1. SnZrSe4, atomically thin sheet, both in-plane lattice constants changed by -1.5%: revPBE E(ε) − E(0) 4.302 meV/atom, mean normal membrane stress (tension positive) -1.093 N/m
2. α-cristobalite SiO2 (space group P41212): non-SCC DFTB (tight binding) structural energy difference relative to the Cmce form -17.23 meV/atom
3. CuBa2Se3 (space group P-6, #174), at 4.5 GPa: r²SCAN volume per atom 34 Å³ per atom
4. VCoSi (space group F-43m), -2% biaxial strain in the (001) plane: r2SCAN0 (remark: doubtful: the run may have ended in a false, metastable or unconverged electronic or spin state) calculated minimum direct energy gap 2.598 eV
5. Ga2BiLaO6 (space group I-42m, #121): r2SCAN+rVV10 ΔHf -2.4 eV per atom
6. PtS2 (space group P-3m1, #164): rev-vdW-DF2 (remark: without LO-TO splitting) highest Γ-point phonon frequency 333 cm^-1; vs experiment: PtS2 (P-3m1): highest zone-centre phonon 343 cm⁻¹ (film, Raman)
7. Sn3C2Ge (space group Imm2): MACE-MPA-0 (machine-learned potential) ΔHf 0.6 eV per atom
8. SrHgPBr (space group Pmm2), +2% uniaxial strain along [010]: PBE+D3(BJ) lattice parameter a 4.516 Å, lattice parameter b 6.036 Å, cell length c 4.378 Å, theoretical density 5.553 g/cm3, average nearest-neighbour interatomic distance 2.772 Å, shortest Br nearest-neighbour distance 3.124 Å
9. PbSi2C3 (space group P63mc): r²SCAN Voigt–Reuss–Hill shear modulus 123.7 GPa, Young's modulus (Voigt–Reuss–Hill average) 298.4 GPa, elastic constant C11 349.8 GPa, elastic constant C12 87.45 GPa, elastic constant C13 53.76 GPa
10. AuCu3-type YSn3 (space group Pm-3m): r²SCAN Fermi-surface average of vF 7.611 10⁵ m/s, Voigt–Reuss–Hill shear modulus 18.93 GPa, Young's modulus (Voigt–Reuss–Hill average) 51.63 GPa, elastic constant C11 76.58 GPa, elastic constant C12 56.30 GPa, elastic constant C44 28.73 GPa
11. SnCoMgO4 (space group Pnma, #62): PBE+U magnetization M 0.4 μB/atom
12. calcite-type TiBO3: r²SCAN density of states within about 0.2 eV of the Fermi energy 0.614 states/eV per atom, near-EF spin polarization 100 %, largest on-site spin moment 0.923 μ_B
13. Sn3FeZr5 (space group P6_3/mcm, #193): GGA-PBE ΔHf -0.5 eV per atom
14. ZrSiSe4 (space group Cmmm, #65): DFT-LDA (remark: without LO-TO splitting) highest Γ-point phonon frequency 377 cm^-1
15. SrAg2Si2 (space group I4/mmm): GGA-PBEsol volume per atom 20 Å³ per atom; vs experiment: volume 20.11 Å³/atom (diffraction)
16. cubic perovskite TaSrO3 (space group Pm-3m, #221): PET-OMat-S (machine-learned potential) volume per atom 13 Å³ per atom
17. MoReO6 (space group P6/mmm, #191): WC density of states within about 0.4 eV of the Fermi energy 0.236 states/eV per atom
18. IrRuCl6, sheet, +1% uniaxial strain along a shortest lattice vector: GGA-PBEsol density of states within about 0.2 eV of the Fermi energy 0.872 states/eV per atom, near-EF spin polarization -92.15 %, largest on-site spin moment 0.639 μ_B, E(ε) − E(0) 0.096 meV/atom, in-plane uniaxial stress (+ tensile, − compressive) 0.260 N/m
19. VMnO3 (space group R-3, #148), in the unit cell of MnNiO3: SevenNet-0 (machine-learned potential) Voigt–Reuss–Hill shear modulus 36.34 GPa, Young's modulus (Voigt–Reuss–Hill average) 104.3 GPa, elastic constant C11 357.4 GPa, elastic constant C12 289.4 GPa, elastic constant C13 235.8 GPa, elastic constant C33 260.8 GPa
20. HgCdSeTe (space group P3m1, #156): Stillinger-Weber (force field) volume per atom 31 Å³ per atom
21. Al4Ga3YN8 (space group Pm, #6): HSE06@PBE calculated band gap 3.6 eV
22. O3-type VNaS2: PET-OMat-S (machine-learned potential) (remark: not the ground state) volume per atom 18 Å³ per atom; vs experiment: VNaS2 (R3m): volume 16.98 Å³/atom (diffraction)
23. Ni4YLuSi4 (space group C2/m, #12), biaxially strained by -0.75% in the (001) plane: GGA-PBEsol volume per atom 14 Å³ per atom
24. AlTaS4 (space group Cmmm), +1% uniaxial strain along [100]: MACE-MPA-0 (machine-learned potential) E(ε) − E(0) 1.229 meV/atom, uniaxial tensile stress (negative in compression) 1.894 GPa
25. AuSbAsI (space group P3m1, #156), at 2 GPa: PW91 density of states within about 0.4 eV of the Fermi energy 0.465 states/eV per atom
26. FeBaO3 (space group P6_3/mmc, #194): PBE+U density of states within about 0.2 eV of the Fermi energy 0.752 states/eV per atom, near-EF spin polarization 79.73 %, largest on-site spin moment 3.512 μ_B
27. Mn2SeSO8 (space group Amm2, #38), moments aligned ferromagnetically: GGA-PBE magnetization M 0.8 μB/atom
28. ZnCaO2 (space group P-6m2, #187): MACE-MPA-0 (machine-learned potential) elastic constant C44 55.34 GPa, polycrystalline Poisson's ratio ν (Hill average) 0.346
29. tiemannite (HgSe): GGA-PBE Voigt–Reuss–Hill shear modulus 13.68 GPa, Young's modulus (Voigt–Reuss–Hill average) 37.01 GPa, elastic constant C11 51.41 GPa, elastic constant C12 37.03 GPa, elastic constant C44 21.02 GPa; vs experiment: shear modulus 14.8 GPa (isotropic average of measured elastic constants), C11 59.5 GPa (300 K, 10 MHz ultrasonic pulse-echo), C12 43.1 GPa (single crystal, 298 K), C44 22.7 GPa (zinc blende, 292 K, ultrasound)
30. L10 PtCo, moments aligned ferromagnetically: GGA-PBE (remark: doubtful: it includes the strain energy of another functional's geometry) ΔHf -0.1 eV per atom
31. Ba3HfZr2O9 (space group P4/mmm): HSE06@PBE calculated minimum direct energy gap 5.293 eV
32. Na2HCl (space group R-3m, #166), biaxially strained by +1% in the (0001) plane: PET-MAD-S 1.6 (machine-learned potential) volume per atom 19 Å³ per atom